DFT results

Within hybrid DFT (HSE06), monoclinic ScSbO4 (P2_1/c) is found to have a calculated smallest direct gap of 4.021 eV. tetragonal NbAuAl2 (P4/mmm) was studied in DFT (r2SCAN) (remark: without LO-TO splitting), where its highest zone-center phonon frequency equals 328 cm⁻¹. Within MEAM (force field), monoclinic V5Ni (P2/m) (under biaxial strain of +1% in the (001) plane) is found to have an energy relative to the unstrained cell of 2.419 meV/atom and a mean in-plane stress, positive in tension of 2.893 GPa. triclinic HgI2Br (P1) was studied in DFT (LDA) (remark: doubtful: it includes the strain energy of another functional's geometry), where its formation energy equals -0.55 eV per atom. tetragonal HfAu2Zn (P4/mmm) was studied in DFT (PBEsol) (remark: without LO-TO splitting), where its highest zone-center phonon frequency equals 152 cm⁻¹. tetragonal KAuSe2 (P4/mbm) (ε_biax = -3% in the (100) plane, all other strains zero) was studied in DFT (PBEsol), where its calculated smallest direct gap equals 1.067 eV. Within PET-OMAD-S (machine-learned potential), ZnCuSnSiAs4 (I-4) is found to have a bulk modulus of 69 GPa. Within HISS, Ba2ZrSnO6 (Fm-3m) is found to have a calculated smallest direct gap of 6.923 eV. In experiments on BaZr0.5Sn0.5O3 (alloy, Pm-3m), the band gap is 4.2 eV (UV-vis diffuse reflectance at room temperature). Within DFT (r2SCAN), cubic CuSb (Fm-3m) is found to have a density of states within about 0.2 eV of the Fermi level of 0.449 states/eV per atom, a mean Fermi velocity of 12.45 10⁵ m/s, a Drude plasma energy (mean over directions) of 9.848 eV and a resistivity times mean free path, ρλ (mean over directions) of 6.526 10⁻¹⁶ Ω m². Within DFT (r2SCAN), tetragonal MgIr2Ga (P4/mmm) (under biaxial strain of +1.5% in the (100) plane) is found to have a lattice constant c of 3.105 Å, a density of 13.88 g/cm³, a mean distance to the nearest neighbour of 2.627 Å, a shortest distance from Mg to its first shell of neighbours of 2.627 Å, a longest distance from Mg to its first shell of neighbours of 2.672 Å and a strain normal to the (100) plane of -1.110 %. rhombohedral ordered Sc0.5Ga0.5N (R-3m) (lattice fixed to that of ScInN2) was studied in SCAN, where its mean electron effective mass equals 0.35 electron masses. monoclinic KNa5H4F2 (Cm) was studied in hybrid DFT (HSE06) (remark: doubtful: it includes the strain energy of another functional's geometry), where its formation energy equals -1.06 eV per atom. Within DFT (PBEsol), monoclinic KMnO2 (P2/c) is found to have a net magnetic moment of 0.00 μB per atom. tetragonal Cs2BiOF5 (I4mm) was studied in DFT (r2SCAN), where its formation energy equals -2.35 eV per atom. Within DFT (r2SCAN), rhombohedral MgCd3HgSe5 (R3m) is found to have a formation energy of -0.80 eV per atom. monoclinic SrH4O2BrCl (Cm) was studied in DFT (LDA), where its formation energy equals -1.69 eV per atom. orthorhombic KHg2InSe4 (I222) was studied in PET-MAD-S 1.6+D3(BJ) (machine-learned potential), where its lowest optical phonon at the zone centre (negative if imaginary) equals 26.21 cm⁻¹. rhombohedral Cd2YBiO6 (R3) was studied in DFT (r2SCAN) (remark: without LO-TO splitting), where its highest zone-center phonon frequency equals 634 cm⁻¹. orthorhombic ordered In0.25Al0.75Sb (Pmm2) was studied in HISS, where its calculated smallest direct gap equals 1.916 eV. Within DFT (PBEsol), monoclinic Sr2RuCdO6 (C2/m) is found to have a volume of 13.2 Å³ per atom. Within optB86b-vdW, rhombohedral Ag3AuSe2 (R32) (uniaxial strain ∥ [11-20]: -2%) is found to have a density of states within about 0.2 eV of the Fermi level of 0.069 states/eV per atom. Eu2CuZn (R3m) was studied in r²SCAN+D3(BJ), where its formation energy equals -0.16 eV per atom. hexagonal Hf2GaN (P6_3/mmc) (uniaxial strain ∥ [1-100]: +1%) was studied in DFT (PBEsol), where its lowest optical phonon at the zone centre (negative if imaginary) equals 57.58 cm⁻¹. Within hybrid DFT (HSE06), CsKCl2 (R-3m) is found to have a density of 1.807 g/cm³, a mean distance to the nearest neighbour of 3.012 Å, a lattice constant a of 5.241 Å, a lattice constant c of 28.16 Å and a mean distance from the K site to its 2 nearest neighbours of 2.831 Å.